- Y₂InSe (R3̄m, #166): PBEsol elastic tensor component C13 60.67 GPa, elastic tensor component C33 96.41 GPa, elastic tensor component C44 57.40 GPa, free-carrier plasma energy averaged over all directions 3.663 eV, in-plane Drude plasma frequency 3.724 eV, c-axis Drude plasma frequency 3.536 eV
- Ba₂AuP (Fm3̄m, #225), +1.5% biaxial strain in the (111) plane: PBEsol (remark: without LO-TO splitting) ω_max(Γ) 153 1/cm
- BaPtGa (P4/nmm, #129): r2SCAN (remark: without LO-TO splitting) ω_max(Γ) 176 1/cm
- Ba₂RuTaO₆ (Fm3̄m, #225): PBEsol bulk modulus K 188 GPa
- La₂SnSe (R3̄m, #166): PBEsol elastic tensor component C13 49.36 GPa, elastic tensor component C33 79.56 GPa, elastic tensor component C44 51.23 GPa, free-carrier plasma energy averaged over all directions 1.939 eV, in-plane Drude plasma frequency 2.136 eV, c-axis Drude plasma frequency 1.469 eV
- alpha-germanium monoselenide (Pnma, #62), -0.5% uniaxial strain along [010]: r²SCAN+rVV10 (remark: without LO-TO splitting) ω_max(Γ) 237 1/cm; vs observed: unstrained GeSe (gamma, hexagonal layered, P63mc): highest zone-centre phonon = 269 cm⁻¹ (Raman spectroscopy)
- Al₄NP₃ (P3m1, #156): r²SCAN+rVV10 m_e* 0.23 mₑ
- HfSn₂S₅Se (Cm, #8), -4.5% uniaxial strain along [001]: optB88-vdW energy relative to the unstrained structure 6.599 meV/atom, longitudinal stress in uniaxial tension (+) or compression (−) -2.162 GPa
- WV₂C₂Si (P6₃/mmc, #194): HSE06 near-Fermi-level density of states (DOS, window half-width ≈ 0.4 eV) 0.556 states/eV per atom, shear modulus (VRH average) 124.7 GPa, VRH-averaged elastic modulus E 322.8 GPa, elastic tensor component C11 424.4 GPa, elastic tensor component C12 187.7 GPa, elastic tensor component C13 208.1 GPa
- Lu₂Ni₂Te (P6̄m2, #187): PET-OMat-S (machine-learned potential) ΔH_f -0.80 eV per atom
- zinc-blende AlP (F-43m), +1% biaxial strain in the (110) plane: r2SCAN D_calc 2.316 g/cm^3, average nearest-neighbour interatomic distance 2.375 Å, minimum first-shell distance around Al 2.375 Å, largest Al–ligand distance in the first coordination shell 2.386 Å, out-of-plane strain ε_⊥ for the (110) orientation -0.575 %; vs observed: unstrained AlP (cubic, F-43m): density = 2.4 g/cm³ (300 K)
- ordered CaS₀.₅Se₀.₅ (P4/mmm, #123), +0.75% biaxial strain in the (001) plane: PBEsol calculated E_g^dir 2.026 eV
- W₂Cr₃Mo (Amm2, #38): PET-OMat-S (machine-learned potential) bulk modulus K 249 GPa
- ordered CuGaS₀.₅Te₁.₅ (C2, #5), +1% biaxial strain in the (001) plane: N12 atomic volume 24.9 Å^3/atom
- rutile SnO2 (P42/mnm), -3.6% biaxial strain in the (100) plane: rigid-ion Morse (force field) energy relative to the unstrained structure 33.25 meV/atom, average in-plane normal stress (+ tensile, − compressive) -12.68 GPa
- BaPbSSe (R3m, #160): WC m_e* 0.24 mₑ
- Cs₅RbCl₂Br₄ (C2/m, #12): r²SCAN+D3(BJ) atomic volume 44.8 Å^3/atom
- TlTaF₆ (R3̄m, #166): PBEsol (remark: doubtful: two programs disagree under PBEsol) lowest optical phonon frequency at Γ (imaginary shown as negative) -27.40 1/cm
- CsK2Au3Bi2 (R-3m): LAK reciprocal of the direction-averaged inverse hole effective mass 0.299 mₑ
- lithia (P4₂/mnm, #136): r²SCAN+D3(BJ)-ATM ΔH_f -1.95 eV per atom; vs observed: Li2O (fluorite type, Fm-3m): formation enthalpy = -142.4 kcal/mol (298 K)
- Ca₂CuO₂I (R3̄m, #166): LDA+U reciprocal of the direction-averaged inverse hole effective mass 0.492 mₑ
- SnHfV₂S₈ (P2/m, #10), on the lattice of SnHfNb2S8: HSE03 calculated energy band gap 0.00 eV
- NbSi₂C₃ (P3m1, #156): HSE06 (remark: doubtful: it includes the strain energy of another functional's geometry) ΔH_f 0.00 eV per atom
- OsTeSe (Pmn2₁, #31): PET-OMat-S (machine-learned potential) (remark: without LO-TO splitting) ω_max(Γ) 252 1/cm